Experiment gives Bi2WO6 (Pca21) a formation enthalpy of -1441 kJ/mol, or -1.659 eV/atom (oxide-melt solution calorimetry).
Task: estimate the HSE06 result for Bi2WO6 in Aea2.
Answer: formation energy -1.6 eV/atom

Q: What does r2SCAN give for Hf2CO in P4/mmm?
A: The formation energy is -1.8 eV/atom.

Q: What does harmonic phonons (r²SCAN+U, with PBEsol+U's Born charges) give for NiSn(BO3)2 in R-3 (element: Sn)?
A: The root-mean-square displacement of Sn along one axis at 0 K by r2SCAN+U is 0.0296 Å and the root-mean-square displacement of Sn along one axis at 298 K by r2SCAN+U is 0.055 Å.

Task: estimate the r²SCAN+rVV10 result for the (31-1) surface of NO2F in C2/c.
Answer: surface energy 0.1 J/m2